Computed values

Task: estimate the SevenNet-0+D3(BJ) (machine-learned potential) result for Na2Si2O5 [Ccc2].
Answer: volume 13.8 A^3/atom
Experimentally, Na2Si2O5 (P21/c) has a volume of 13.64 Å³/atom (diffraction).

Task: estimate the rev-vdW-DF2 result for SnSSe [P3m1] (cell parameters taken from ZrSSe).
Answer: elastic stiffness c33 40.23 GPa and elastic stiffness c44 10.56 GPa

Task: estimate the vdW-DF-cx result for WVS2Se2 [P3m1] (+1% (0001) biaxial strain).
Answer: magnetic moment per atom 0.13 μ_B/atom

Q: What does DFT (PBE) give for ordered Ga0.5Al0.5P0.5Sb0.5 [P3m1]?
A: The lowest optical phonon frequency at Γ (imaginary shown as negative) is 37.99 cm⁻¹.

Q: What does PBE+U give for Na2ZnV3O8 [R-3m]?
A: The volume is 11.9 A^3/atom.

Task: estimate the WC result for L10 CoPt (remark: doubtful: it includes the strain energy of another functional's geometry).
Answer: ΔE relative to the CsCl-type structure -188.1 meV atom⁻¹

Task: estimate the LAK result for SbTe [Fm-3m] (remark: doubtful).
Answer: density of electronic states g(E) within roughly 0.2 eV on either side of the Fermi level 0.678 states/eV per atom and mean carrier speed at the Fermi energy 13.04 10⁵ m/s

Task: estimate the DFT (PBEsol) result for TaMoCN [R3m].
Answer: theoretical density 11.81 g/cm^3, average nearest-neighbour interatomic distance 2.127 Å, lattice parameter a 3.105 Å, unit-cell edge length c 15.29 Å and ⟨dNN⟩ (Mo site, 6-fold coordination) 2.234 Å

Q: What does SCAN give for LaAu2 [Imma]?
A: The density of electronic states g(E) within roughly 0.2 eV on either side of the Fermi level is 0.719 states/eV per atom.

Task: estimate the DFT (PBE) result for Al2O3 [Fdd2].
Answer: θD^el 871.1 K
In experiments on Al2O3 (phase not stated), the Debye temperature is 1042 K (298 K, from elastic constants).

Task: estimate the AM05 result for ScBN2 [P3m1] (remark: doubtful).
Answer: electron effective mass m* 0.94 m_0

Task: estimate the DFT (PBE) result for Co7Si4 [P-6m2] (ISPIN = 1).
Answer: lattice parameter a 3.831 Å, unit-cell edge length c 9.777 Å, theoretical density 7.012 g/cm^3 and average nearest-neighbour interatomic distance 2.290 Å